DFT results

Compound & Space group & Case & Functional & Volume [Å³ per atom] & experiment \\
\hline
GaSe & F-43m & - & RPBE+D3 & 29.3 & GaSe (P63/mmc): volume = 24.24 Å³/atom (diffraction) \\
Co$_{5}$Cr$_{2}$Ge$_{5}$ & Cmcm & - & PBE & 13.0 & - \\
Cu & - & under 9 GPa & PBEsol & 10.7 & Cu (Fm-3m) at ambient pressure: volume = 11.81 Å³/atom (diffraction) \\
AsBiK$_{2}$S$_{6}$Sn & P3 & +1% isotropic strain within the (0001) plane & PET-OMat-S (machine-learned potential) & 28.2 & - \\